compound	space group	system	theory	remark	static dielectric constant κ	experimental value
rhombohedral ordered Ga0.5Al0.5N	R-3m	-	GGA-PBE	-	34.5	-
tetragonal Pb3ZnO4	P4mm	-0.5% uniaxial strain along [100]	PBE+D3(BJ)	-	16.0	-
rhombohedral ordered Mg0.5Zn0.5O	R-3m	+1.5% uniaxial strain along [11-20]	GGA-PBEsol	-	17.1	-
CsCl-type rubidium iodide	-	at 1 GPa	GGA-PBE	-	7.6	RbI (Fm-3m) at ambient pressure: static permittivity 4.94
monoclinic SnGaScMgN4	Pm	+2.4% biaxial strain in the (100) plane	GGA-PBEsol	doubtful	12.7	-
rhombohedral ordered In0.5Al0.5N	R-3m	on the lattice of ScAlN2	GGA-PBE	-	23.2	-
rhombohedral InYN2	R-3m	-	GGA-PBEsol	-	36.3	-
rhombohedral Be2KBO3F2	R32	-	GGA-PBEsol	-	5.7	-
orthorhombic ordered ZnS0.5Se0.5	Pmn21	+1.6% biaxial strain in the (010) plane	GGA-PBEsol	-	9.8	-
Ga4Al2P3As3	Pm	-	GGA-PBEsol	doubtful	12.9	-
Na6Cl5Br	Cmmm	-	GGA-PBE	-	6.7	-
trigonal ordered Mg0.25Zn0.75O	P3m1	-3% uniaxial strain along [0001], other dimensions held	GGA-PBEsol	doubtful	8.4	-